{"formula": "wurtzite BeTe", "sg": "P63mc", "case": "-0.75% biaxial strain in the (0001) plane", "xc": "GW (G0W0 from PBEsol)", "calculated smallest direct gap [eV]": 3.851, "measured": "unstrained BeTe (F-43m): smallest direct gap = 4.1 eV (298 K)"}
{"formula": "tetragonal AlAsO4", "sg": "I-4, #82", "case": "ε_biax = +1.6% in the (001) plane", "xc": "GGA-PBEsol", "remark": "doubtful", "hole mass (harmonic mean over directions) [m_e]": 8.890}
{"formula": "CdMg3S3Te", "sg": "P3m1", "case": "+1% biaxial strain in the (0001) plane", "xc": "GLLB-SC", "hole mass (harmonic mean over directions) [m_e]": 0.539}
{"formula": "trigonal CoCu", "sg": "P3m1, #156", "xc": "r²SCAN", "magnetic moment [μB/atom]": 0.89}
{"formula": "orthorhombic Y2CoZn4Pb4", "sg": "Pmm2, #25", "xc": "PET-OMat-S (machine-learned potential)", "lowest optical phonon at the zone centre (negative if imaginary) [cm⁻¹]": 30.75}
{"formula": "alpha-GeTe", "sg": "R3m, #160", "xc": "GW (G0W0 from PBE)", "calculated smallest direct gap [eV]": 0.540}
{"formula": "L12 AuCu3", "sg": "Pm-3m, #221", "case": "ε_biax = -1.6% in the (001) plane", "xc": "GGA-PBE", "density of states within about 0.2 eV of the Fermi level [states/eV per atom]": 0.289, "energy relative to the unstrained cell [meV/atom]": 2.875, "mean in-plane stress, positive in tension [GPa]": -2.445}
{"formula": "orthorhombic TaNi3", "case": "-3.6% strain applied along the [010] axis", "xc": "GGA-PBE", "lattice constant a [Å]": 4.280, "lattice constant b [Å]": 4.931, "lattice constant c [Å]": 4.610, "density [g/cm³]": 12.19, "mean distance to the nearest neighbour [Å]": 2.467, "shortest distance from Ni to its first shell of neighbours [Å]": 2.465, "measured": "TaNi3 (Pmmn): a = 4.25, b = 5.114, c = 4.542 Å (diffraction, on the paper's own axes)"}
{"formula": "β-Sn", "sg": "I41/amd, #141", "xc": "r²SCAN", "volume [Å³/atom]": 27.5, "measured": "volume = 27.06 Å³/atom (298 K, diffraction)"}
{"formula": "monoclinic ordered Sn0.5Ge0.5Te", "sg": "P2/m, #10", "case": "P4/mmm site ordering", "xc": "GGA-PBE", "remark": "doubtful: it includes the strain energy of another functional's geometry", "energy relative to the P2/m order [meV/atom]": 17.47}
{"formula": "monoclinic Co3NiSi8", "sg": "C2/m, #12", "case": "ε_biax = +1.6% in the (100) plane", "xc": "GGA-PBE", "longest distance from Co to its first shell of neighbours [Å]": 2.350, "strain normal to the (100) plane [%]": -1.150}
{"formula": "SC16 GaAs", "sg": "Pa-3, #205", "xc": "LDA", "remark": "doubtful: the k-mesh, or the interpolation on it, may be too coarse", "shear modulus (Hill average) [GPa]": 28.91, "Young's modulus (Hill average) [GPa]": 76.71, "elastic constant C11 [GPa]": 107.8, "elastic constant C12 [GPa]": 56.67, "elastic constant C44 [GPa]": 31.37, "Poisson's ratio (Hill average)": 0.327, "measured": "GaAs (F-43m): shear modulus = 47 GPa (polycrystal, 298 K), Young's modulus = 117 GPa, Poisson's ratio = 0.25"}